- c-Si: GFN1-xTB (tight binding) calculated E$_{g}$ 0.6 eV; vs measured: band gap 1.12 eV (diamond cubic, 300 K, absorptance spectroscopy with Tauc analysis)
- wurtzite AlN(11$\bar{2}$0) slab (P6$_{3}$mc), thickness t = 4.7 Å: GGA-PBE EA 3.3 eV; vs measured: AlN (wurtzite, P63mc): electron affinity 1.9 eV (298 K)
- monoclinic AlGaO$_{3}$(001) slab (C2/m), thickness t = 5.6 Å: GGA-PBEsol nearest-neighbor distance averaged over all atoms 1.780 Å, z$_{max}$ − z$_{min}$ of the slab's atomic positions 4.406 Å, shortest interatomic distance 1.735 Å
- GeSi4C4Sn (P3m1), neutral Si vacancy (site 3 of 4), 30-atom cell: r²SCAN DOS near E$_{F}$ (about ±0.4 eV) 0.193 states/eV per atom
- NbTa$_{2}$N$_{3}$ (P$\bar{6}$2c): GGA-PBEsol elastic stiffness c33 687.0 GPa, elastic stiffness c44 196.7 GPa
- 1T-PdTe$_{2}$(10$\bar{1}$0) slab, thickness t = 14.2 Å: RPBE DOS near E$_{F}$ (about ±0.2 eV) 0.368 states/eV per atom
- Pd$_{6}$GeSi$_{2}$ (P3), neutral Si on the Pd site ($\mathrm{Si_{Pd}}$) (11-fold site), 27-atom host supercell, chemical potentials taken from the elemental phases: GGA-PBE defect formation enthalpy ΔH$_{f}$ 1.9 eV
- AlRu$_{2}$Ti(110) slab (P4/mmm), thickness t = 8.5 Å: GGA-PBEsol vacuum work function 4.7 eV
- Pd$_{2}$BaPSb (P4mm): GGA-PBE V/N 24 Å³/atom
- TiSe (Pnma), neutral Ti vacancy, 32-atom cell: GGA-PBE DOS near E$_{F}$ (about ±0.4 eV) 0.727 states/eV per atom
- Hf$_{4}$S$_{5}$ClSe$_{2}$ (P3m1), middle dopant pair: PBE+D3(BJ) (remark: doubtful: the moment doesn't fit the electron count, so bands are partly filled on this k-mesh) net μ$_{spin}$ per cell 0.666 μ_B, largest single-site spin moment (m$_{max}$) 0.040 μ_B
- YCl$_{3}$ (C2/m), nanosheet, 1L: PET-OMat-S+D3(BJ) (machine-learned potential) cleavage energy E$_{cl}$ 0.2 J/m^2